FeSeBr7 (Pc): calculated and measured properties

Volume: calculated: r2SCAN+U+rVV10 33.51 Å³/atom; r2SCAN+rVV10 33.31 Å³/atom | measured: 34.04 Å³/atom (diffraction)